Simulation summary

crystal, space group, case, theory, remark, result, observed
CdSnAsBi, R3m, on the lattice of CdSnSbBi, PW91, doubtful, average DOS within approximately ±0.2 eV of the Fermi level 0.086 states/eV per atom, -
cubic HfC, Fm-3m, in the HfN lattice, PBE, -, average DOS within approximately ±0.2 eV of the Fermi level 0.139 states/eV per atom; polycrystalline shear modulus in the Voigt-Reuss-Hill approximation 215.4 GPa; E_VRH 527.6 GPa; elastic tensor component C11 688.2 GPa; elastic tensor component C12 135.2 GPa; elastic tensor component C44 182.1 GPa, "unstrained HfC (B1 NaCl, Fm-3m): C11 500 GPa (298 K), C12 114 GPa (298 K), C44 180 GPa (298 K); unstrained HfC (Fm-3m): shear modulus 186 GPa (average shear modulus), Young's modulus 410 GPa (reference value at or below room temperature)"
Hf3TiB4, Cmmm, at 12 GPa, r2SCAN, -, average DOS within approximately ±0.2 eV of the Fermi level 0.465 states/eV per atom, -
monoclinic SnPbSi, Cm, -, LDA, -, average DOS within approximately ±0.2 eV of the Fermi level 0.059 states/eV per atom, -
trigonal BaSi2, -, -, PW91, -, average DOS within approximately ±0.2 eV of the Fermi level 0.294 states/eV per atom; ⟨vF⟩ 5.450 10⁵ m/s, -
tetragonal RhNiCu, I4mm, "biaxially strained by +2% in the (001) plane, cell otherwise fixed", PBE, -, average DOS within approximately ±0.2 eV of the Fermi level 1.240 states/eV per atom; ⟨vF⟩ 2.780 10⁵ m/s; spin polarisation near the Fermi level -47.85 %; maximum spin magnetic moment on a single atom 0.727 Bohr magnetons; strain energy 10.27 meV per atom, -
rhombohedral GaAlNAs, R3m, -, r2SCAN, -, average DOS within approximately ±0.2 eV of the Fermi level 0.124 states/eV per atom, -
orthorhombic W4Ag3, Fmm2, "-4.5% [001] uniaxial strain, lateral dimensions fixed", PBE, -, average DOS within approximately ±0.2 eV of the Fermi level 0.589 states/eV per atom; strain energy 32.51 meV per atom; σ_uniaxial (tensile > 0) -14.79 GPa, -
tetragonal Pt2Bi, P4/nmm, ε_biax = -0.5% in the (100) plane, r2SCAN+rVV10, -, average DOS within approximately ±0.2 eV of the Fermi level 0.452 states/eV per atom, -
rhombohedral Ag2Cu2Al, R3m, ε_biax = +1.6% in the (0001) plane, r2SCAN, -, average DOS within approximately ±0.2 eV of the Fermi level 0.291 states/eV per atom, -
WGe, P-6m2, -, PBEsol, -, average DOS within approximately ±0.2 eV of the Fermi level 0.285 states/eV per atom; ⟨vF⟩ 4.975 10⁵ m/s; polycrystalline shear modulus in the Voigt-Reuss-Hill approximation 108.3 GPa; E_VRH 278.2 GPa; elastic tensor component C11 288.0 GPa; elastic tensor component C12 125.3 GPa, -
MoTaN2, P63/mmc, -, LAK, -, average DOS within approximately ±0.2 eV of the Fermi level 0.335 states/eV per atom, -
ZnB4Sn, Pmmm, -, PBE, -, average DOS within approximately ±0.2 eV of the Fermi level 0.214 states/eV per atom, -
orthorhombic Ir2NiCuAl4, Cmmm, [010] axis strained uniaxially by +2.4%, LDA, -, average DOS within approximately ±0.2 eV of the Fermi level 0.312 states/eV per atom; strain energy 3.107 meV per atom; σ_uniaxial (tensile > 0) 2.709 GPa, -
cubic LiCaCuAl, F-43m, -, PBEsol, -, average DOS within approximately ±0.2 eV of the Fermi level 0.606 states/eV per atom; ⟨vF⟩ 4.166 10⁵ m/s, -
cubic SrZrPt4, F-43m, ε_biax = -0.75% in the (110) plane, PBEsol, -, average DOS within approximately ±0.2 eV of the Fermi level 0.478 states/eV per atom; strain energy 1.706 meV per atom; mean biaxial stress (tension positive) -2.083 GPa, -
orthorhombic Fe2PtNi, Pmmm, -, PBEsol, -, average DOS within approximately ±0.2 eV of the Fermi level 0.621 states/eV per atom; ⟨vF⟩ 4.194 10⁵ m/s; spin polarisation near the Fermi level -44.23 %; maximum spin magnetic moment on a single atom 2.709 Bohr magnetons, -
fcc Ca, -, [001] axis strained uniaxially by -3%, PBE, -, average DOS within approximately ±0.2 eV of the Fermi level 1.301 states/eV per atom; strain energy 0.723 meV per atom; σ_uniaxial (tensile > 0) -0.183 GPa, -
orthorhombic Ta3As5, Pmmm, -, SCAN, -, average DOS within approximately ±0.2 eV of the Fermi level 0.531 states/eV per atom, -
TaNb4C5, C2/m, on the lattice of TaNb4N5, PBEsol, -, average DOS within approximately ±0.2 eV of the Fermi level 0.332 states/eV per atom, -
Lu2IrCoC2, Pmmm, -, PBE, -, average DOS within approximately ±0.2 eV of the Fermi level 0.502 states/eV per atom, -
Ga2NAs, P3m1, -, PBE, -, average DOS within approximately ±0.2 eV of the Fermi level 0.134 states/eV per atom, -
tetragonal ZnCuO2, P4mm, -, r2SCAN, doubtful, average DOS within approximately ±0.2 eV of the Fermi level 0.218 states/eV per atom, -
tetragonal BaMn2Sb2, I4/mmm, -, SCAN, not the ground state, average DOS within approximately ±0.2 eV of the Fermi level 0.696 states/eV per atom; spin polarisation near the Fermi level -39.05 %; maximum spin magnetic moment on a single atom 3.887 Bohr magnetons, "ordered moment 3.83 μB (tetragonal ThCr2Si2-type, single crystal, for Mn, 6 K, single-crystal neutron diffraction)"